DFT results

Formula  Space group  System  Method  Remark  Result  experiment
rhombohedral Ga3BP4  No. 160  -2% uniaxial strain along [0001]  evGW@r2SCAN  -  calculated bandgap energy 1.71 eV  -
monoclinic SrV2O6  No. 12  -  r2SCAN+D3(BJ)  -  calculated minimum vertical band gap 2.933 eV  -
tetragonal ordered CdSe0.5Te0.5  No. 115  -1.5% uniaxial strain along [001]  r2SCAN  -  average transverse strain 0.612 %  -
monoclinic Cs4SiGeS6  No. 8  at 4 GPa  PET-MAD-S 1.6+D3(BJ) (machine-learned potential)  without LO-TO splitting  highest optical phonon frequency at Γ 598 cm^-1  -
trigonal Ti2C  No. 166  -  WC  doubtful: it includes the strain energy of another functional's geometry  E_f -0.72 eV atom⁻¹  -
monoclinic Sr2RuHgO6  No. 12  -  r2SCAN  -  cell volume per atom 13.9 Å³ per atom  -
rock-salt NbC  Fm-3m  +1% biaxial strain in the (110) plane  PET-OMAD-S (machine-learned potential)  -  cell volume per atom 11.2 Å³ per atom  unstrained NbC (Fm-3m): volume = 11.16 Å³/atom (diffraction)
trigonal CdBiAs  No. 156  -  PBEsol  -  density of electronic states g(E) within roughly 0.4 eV on either side of the Fermi level 0.421 states/eV per atom; highest Gamma-point phonon wavenumber of the calculated cell 153.8 cm^-1  -
monoclinic RbKSb2S4  No. 5  -  HSE06  without LO-TO splitting  highest optical phonon frequency at Γ 350 cm^-1  -
orthorhombic TaRuNiCu  No. 47  -0.8% biaxial strain in the (001) plane  HSE06  -  calculated bandgap energy 0.00 eV  -
triclinic ZnCd3Al4As4O4  No. 1  -  r2SCAN  -  direction-averaged hole mass mh (harmonic mean) 0.617 m_e; highest Gamma-point phonon wavenumber of the calculated cell 683.6 cm^-1; ZnAlAsO–CdAlAsO mixing energy (Pca21 endmembers as reference) -2.675 meV per atom  -
tetragonal Nb2CN  No. 141  -  HSE06  -  calculated bandgap energy 0.00 eV  -
orthorhombic SrZn2O3  No. 71  -  HSE03  -  calculated minimum vertical band gap 3.350 eV  -
monoclinic SrBa2PbTeSe3  No. 6  -  PET-OMAD-S (machine-learned potential)  -  cell volume per atom 33.7 Å³ per atom  -
trigonal Mg2SiO4  No. 164  -2.4% uniaxial strain along [1-100]  PBEsol  -  cell volume per atom 10.4 Å³ per atom  unstrained Mg2SiO4 (Pnma): volume = 10.37 Å³/atom (diffraction)
monoclinic K2GeBr4  No. 12  -  r2SCAN  -  shortest Ge nearest-neighbour distance 2.794 Å; distance from Ge to its farthest first-shell neighbor 2.850 Å  -